DFT results

compound & symmetry & case & method & remark & result & measured \\
\hline
Li14N5 & R-3m & - & r2SCAN & the magnetic order is undecided & highest magnetic moment on any atom 0.49 Bohr magnetons; saturation magnetic polarisation Js 0.06 T; abs(P(EF)) 45 %; ferromagnetic stabilization energy relative to the lowest competing magnetic order 0.0 meV per magnetic atom & - \\
TiAsSe & Immm & - & r²SCAN+rVV10 & - & shear modulus G 76 GPa; elastic modulus 185 GPa & - \\
Na2Cu4Hg2S5 & Fmm2 & - & r2SCAN & - & formation energy -0.45 eV/atom & - \\
RbAu & Cmcm & - & PBE & - & mean atomic volume 37.9 A^3/atom & RbAu (Pm-3m): volume 34.41 Å³/atom (293 K, diffraction) \\
Ni2TaGa & Fm-3m & - & r2SCAN & - & ρ 11.77 g/cm^3; E_coh 5.39 eV/atom; density of states at the Fermi level 0.476 per eV per atom & - \\
ScThN3 & P4/mbm & - & r2SCAN & - & ρ 7.99 g/cm^3; energy relative to the most stable decomposition products 257 meV atom⁻¹; E_coh 6.34 eV/atom; density of states at the Fermi level 0.10 per eV per atom & - \\
Li6Ca3Mg2O8 & R3m & - & r2SCAN & - & total magnetic moment per atom 0.00 μB per atom & - \\
CaCO3 & Ama2 & - & PBE0 & - & mean atomic volume 12.5 A^3/atom & volume 12.22 Å³/atom (diffraction) \\
Pd7Pt & Fm-3m & - & PBE & - & formation energy -0.02 eV/atom & - \\
MoS2Br3 & P-1 & - & r²SCAN+U+rVV10 & - & mean atomic volume 25.6 A^3/atom & - \\
LaScIr4 & F-43m & - & r2SCAN & - & shear modulus G 61 GPa; elastic modulus 167 GPa & - \\
SrFeSn2O6 & P63/mcm & - & r²SCAN+U & - & formation energy -2.11 eV/atom & - \\
SrSO4 & Cmcm & start: r²SCAN & GW (G0W0@r²SCAN) & - & calculated Eg 9.35 eV & - \\
Na2ZrF6 & P-62m & - & r2SCAN & - & mean atomic volume 11.2 A^3/atom & Na2ZrF6 (P21/c): volume 13.34 Å³/atom (diffraction) \\
CoFe4GaO8 & R3m & - & r²SCAN+U & - & formation energy -1.70 eV/atom & - \\
CdFeO3 & R-3 & - & HSE06 & - & highest magnetic moment on any atom 3.88 Bohr magnetons; saturation magnetic polarisation Js 0.00 T & - \\
BeNiF5 & P4/n & - & r2SCAN & - & ρ 3.84 g/cm^3; energy relative to the most stable decomposition products 73 meV atom⁻¹; E_coh 4.38 eV/atom & - \\
Cs2CuHg2O4 & P-1 & - & r²SCAN+rVV10 & - & ρ 6.39 g/cm^3; energy relative to the most stable decomposition products 41 meV atom⁻¹; E_coh 2.98 eV/atom & - \\
SrLuO(BO3) & Pnma & - & r2SCAN & - & formation energy -3.33 eV/atom & - \\
UHfO4 & R-3m & - & r²SCAN+U & - & ρ 10.86 g/cm^3; energy relative to the most stable decomposition products 104 meV atom⁻¹ & - \\
VIr3 & P63/mmc & - & PBE & - & shear modulus G 191 GPa; elastic modulus 479 GPa & - \\
SrYCo2O6 & Imm2 & - & r2SCAN & - & highest magnetic moment on any atom 2.68 Bohr magnetons; saturation magnetic polarisation Js 0.00 T; ferromagnetic stabilization energy relative to the lowest competing magnetic order -49 meV per magnetic atom & - \\
SrMgScF7 & Cmc21 & - & r²SCAN+rVV10 & - & shear modulus G 37 GPa; elastic modulus 94 GPa & - \\
La2Ni2I & R-3m & - & r2SCAN & - & ρ 6.62 g/cm^3; energy relative to the most stable decomposition products 6 meV atom⁻¹; E_coh 4.46 eV/atom; density of states at the Fermi level 0.83 per eV per atom & - \\